First-principles data

When VCaSrO4 (#107) (-2.4% axial strain in the [001] direction) is calculated with DFT (PBE), the magnetic moment is 0.11 μB per atom.

We ran DFT (PBE) on ordered MnS0.5Se0.5 (#166) and found that its volume is 18.1 Å³ per atom.

When HfZr2TiO8 (Cm) is calculated with r2SCAN meta-GGA, the computed band gap is 3.33 eV.

We ran r2SCAN meta-GGA on ErZnKH6 (#156) (remark: not the ground state) and found that its magnetic moment is 0.33 μB per atom.

When GaKSe2 (#122) ((001)-plane biaxial strain: +1.6%) is calculated with r2SCAN meta-GGA, the strain normal to the (001) plane is -2.295 %.

When Y2PF3 (#65) (pressure: 4 GPa) is calculated with PET-MAD-S 1.6 (machine-learned potential), the lowest optical phonon at the zone centre (negative if imaginary) is -62.82 cm⁻¹.

When NaFeO2 (C2/m) is calculated with DFT (PBEsol), the lattice constant a is 5.328 Å, the lattice constant c is 5.589 Å, the density is 4.427 g/cm³ and the β of the conventional cell is 108.9 °. When NaFeO2 (phase not stated) is measured, the density is 4.05 g/cm³.

We ran DFT (PBEsol) on Ni3TeO6 (#146) ((0001)-plane biaxial strain: -1%) and found that its magnetic moment is 0.20 μB per atom.

When a sheet of ordered In0.5Ga0.5Se is calculated with r2SCAN meta-GGA, the computed smallest direct gap is 2.179 eV.

When beta-GaSe (#194) ((0001)-plane biaxial strain: +0.8%) is calculated with PET-OMat-S+D3(BJ) (machine-learned potential) (remark: without LO-TO splitting), the highest zone-center phonon is 297 cm⁻¹. Experimentally, unstrained GaSe (hexagonal layered (beta), P63/mmc) has a highest zone-centre phonon of 306.4 cm⁻¹ (single crystal, Raman scattering).

We ran SevenNet-0 (machine-learned potential) on NiCo2RuSi8 (#8) (remark: doubtful: it relaxed to a cell whose proportions differ from the given one's by over 8%) and found that its bulk modulus is 149 GPa.

We ran LAK on La3TiSc2O9 (Cmmm) and found that its computed band gap is 0.00 eV.